Calculated properties

Q: What does PBEsol give for Zr₄N in Pm-3m?
A: The bulk modulus is 144 GPa.

Task: estimate the PBEsol result for Y₃Li₂SrS₆ in C2/m (remark: without LO-TO splitting).
Answer: highest zone-center phonon frequency 307 cm⁻¹

Task: estimate the PET-OMat-S+D3(BJ) (machine-learned potential) result for tetragonal CdCu₂GeSe₄ (under biaxial strain of -3% in the (100) plane).
Answer: energy relative to the unstrained cell 7.359 meV/atom and mean in-plane stress, positive in tension -1.730 GPa

Task: estimate the HSE06 result for CuRhF₆ in C2/m (C2/m configuration, 33% heteroatomic pairs) (remark: doubtful: it includes the strain energy of another functional's geometry).
Answer: energy relative to the C2/m order with 100% unlike pairs 65.74 meV/atom

Task: estimate the r2SCAN result for ZrGeSiN₄ in Imma (under biaxial strain of +1% in the (001) plane, other dimensions fixed).
Answer: mean distance to the nearest neighbour 1.901 Å, shortest distance from N to its first shell of neighbours 1.763 Å and longest distance from N to its first shell of neighbours 2.189 Å

Task: estimate the SevenNet-l3i5 (machine-learned potential) result for Ti6CSe2 in C2/m.
Answer: volume 15 Å³ per atom

Q: What does HSE06 give for Hg₄CdSe₃STe in C222₁ (under biaxial strain of +1% in the (010) plane)?
A: The energy relative to the unstrained cell is 0.811 meV/atom and the mean in-plane stress, positive in tension is 0.438 GPa.

Task: estimate the vdW-DF-cx result for LaCsSi₂O₆ in P4/mmm (using the CsLaGe₂O₆ cell parameters).
Answer: calculated band gap 0.2 eV

Task: estimate the DD-RSH-CAM result for KCsPH₅ in Cm.
Answer: calculated band gap 4.5 eV

Q: What does HSE06+D3(BJ) give for TaTe2 in R3m (at 6 GPa)?
A: The density of states within about 0.2 eV of the Fermi level is 0.613 states/eV per atom and the mean Fermi velocity is 3.861 10⁵ m/s.

Task: estimate the MACE-MPA-0 (machine-learned potential) result for Ga₂NiMn in P4/mmm (remark: doubtful: it relaxed to a cell whose proportions differ from the given one's by over 8%; without LO-TO splitting).
Answer: highest zone-center phonon frequency 185 cm⁻¹

Q: What does PET-OMAD-S (machine-learned potential) give for Ga4AlAsP4 in Imm2 (+4.5% shear strain between [100] and [010])?
A: The energy relative to the unstrained cell is 3.811 meV/atom and the shear stress is 1.307 GPa.

Task: estimate the r2SCAN result for CrFePt6 in P4/mmm (-0.8% biaxial strain in the (110) plane).
Answer: lattice constant a 5.510 Å, lattice constant c 3.873 Å, density 18.05 g/cm³, mean distance to the nearest neighbour 2.734 Å, shortest distance from Pt to its first shell of neighbours 2.731 Å and longest distance from Pt to its first shell of neighbours 2.772 Å

Q: What does r2SCAN give for Cu₂Pt₂Co in P-3m1?
A: The volume is 13 Å³ per atom.

Q: What does SevenNet-0 (machine-learned potential) give for Co₂IrNb in Amm2 (uniaxial [010] strain of -2%)?
A: The volume is 13 Å³ per atom.

Q: What does r2SCAN give for monoclinic Y₂O₃ (under biaxial strain of +3% in the (010) plane)?
A: The lattice constant a is 14.37 Å, the lattice constant b is 3.416 Å, the lattice constant c is 8.873 Å, the density is 5.248 g/cm³, the mean distance to the nearest neighbour is 2.256 Å and the shortest distance from Y to its first shell of neighbours is 2.220 Å.
Measurements on Y2O3 (C2/m) find a = 13.892, b = 3.494, c = 8.614 Å (synchrotron powder XRD, on the paper's own axes). Measurements on unstrained Y2O3 (monoclinic, C2/m) find a density of 5.41 g/cm³ (theoretical (X-ray) density).

Task: estimate the MACE-MPA-0 (machine-learned potential) result for Hf₃SnPb₂O₉ in Cmmm (remark: without LO-TO splitting).
Answer: highest zone-center phonon frequency 766 cm⁻¹

Task: estimate the MACE-MPA-0 (machine-learned potential) result for Pb₂SO in Pmma.
Answer: lowest optical phonon at the zone centre (negative if imaginary) -187.8 cm⁻¹

Task: estimate the PBEsol result for BaZn3Si in P4/nmm.
Answer: density of states within about 0.2 eV of the Fermi level 0.506 states/eV per atom, shear modulus (Hill average) 35.01 GPa, Young's modulus (Hill average) 87.10 GPa, elastic constant C11 96.88 GPa, elastic constant C12 35.59 GPa and elastic constant C13 42.78 GPa

Q: What does r²SCAN+rVV10 give for CrMn₇ in I4/mmm (remark: doubtful)?
A: The density of states within about 0.2 eV of the Fermi level is 0.836 states/eV per atom, the spin polarisation near the Fermi level is -45.66 % and the largest spin moment on one atom is 4.030 μB.

Task: estimate the PET-OMAD-S+D3(BJ) (machine-learned potential) result for C₇H₈S in P2₁ (under biaxial strain of +3.6% in the (010) plane) (remark: doubtful: it relaxed to a cell whose proportions differ from the given one's by over 8%).
Answer: energy relative to the unstrained cell 0.628 meV/atom and mean in-plane stress, positive in tension 0.253 GPa

Task: estimate the GFN1-xTB (tight binding) result for Rh₇Au in Fm-3m.
Answer: lowest optical phonon at the zone centre (negative if imaginary) 105.9 cm⁻¹

Task: estimate the HSE06+D3(BJ) result for NbSn2Te3SSe2 in Cm.
Answer: formation energy -0.4 eV per atom

Q: What does r2SCAN give for Nb₅Te₄ in I4/m?
A: The lattice constant a is 10.37 Å, the lattice constant c is 3.705 Å, the density is 8.126 g/cm³, the mean distance to the nearest neighbour is 2.806 Å, the shortest distance from Te to its first shell of neighbours is 2.788 Å and the longest distance from Te to its first shell of neighbours is 3.018 Å.
When it is measured, a = 10.231, c = 3.719 Å (diffraction).